| Compound | Symmetry | System | Theory | Remark | Result | experiment |
|---|---|---|---|---|---|---|
| NiAl4Ga | P4/mmm | in the unit cell of NiAl4Si | LDA | - | lowest optical phonon at the zone centre (negative if imaginary) 148.8 cm⁻¹ | - |
| InGe2Te3 | P-3m1 | in the unit cell of InSn2Te3 | PBEsol | - | mean distance to the nearest neighbour 3.090 Å; mean distance from the Ge site to its 6 nearest neighbours 3.075 Å | - |
| MgAuGaSe3 | Cm | - | PBEsol | - | volume 25 Å³ per atom | - |
| Na2YBiTe4 | P2/m | +1% (100) biaxial strain | WC | - | volume 32 Å³ per atom | - |
| CsGeSb | P3m1 | - | PBE0 | - | volume 36 Å³ per atom | - |
| InGa3Te2S2 | P3m1 | at a pressure of 1.5 GPa | rVV10 | - | lowest optical phonon at the zone centre (negative if imaginary) 24.42 cm⁻¹ | - |
| Ca2Ag2Al | Immm | - | HISS | - | density of states within about 0.2 eV of the Fermi level 0.363 states/eV per atom | - |
| Al4CO4 | Cmc21 | +0.5% biaxial strain in the (001) plane | r2SCAN+D3(BJ)-ATM | - | energy relative to the unstrained cell 0.495 meV/atom; mean in-plane stress, positive in tension 1.286 GPa | - |
| Hf3SnO8 | I-42m | +3.6% (001) biaxial strain, out-of-plane dimension fixed | DD-RSH-CAM | - | calculated band gap 6.0 eV | - |
| Na2LaScSeS3 | Pm | - | r2SCAN+SOC | - | hole mass (harmonic mean over directions) 0.667 m_e | - |
| PbGe8C | R3m | - | r2SCAN | - | density 5.970 g/cm³; mean distance to the nearest neighbour 2.355 Å; lattice constant a 3.959 Å; lattice constant c 49.20 Å; mean distance from the Pb site to its 4 nearest neighbours 2.642 Å | - |
| MnRuNiAl | F-43m | uniaxial strain ∥ [001]: +1.5% | r2SCAN | - | density of states within about 0.2 eV of the Fermi level 0.398 states/eV per atom; mean Fermi velocity 1.989 10⁵ m/s; spin polarisation near the Fermi level 75.30 %; largest spin moment on one atom 3.496 μB; energy relative to the unstrained cell 1.687 meV/atom; uniaxial stress, positive in tension 2.758 GPa | - |
| BaSr3Mg2Sb4 | Cm | - | r2SCAN | without LO-TO splitting | top optical phonon 250 cm⁻¹ | - |
| chalcopyrite AIS | - | -4.5% (001) biaxial strain | r2SCAN | - | volume 24 Å³ per atom | unstrained AgInS2 (I-42d): volume = 24.16 Å³/atom (diffraction) |
| Hf2SnS6 | C2/m | - | DD-r2SCANH | - | calculated band gap 1.8 eV | - |
| ordered CdS0.25Se0.75 | R3m | - | HSEsol | - | calculated band gap 1.4 eV | - |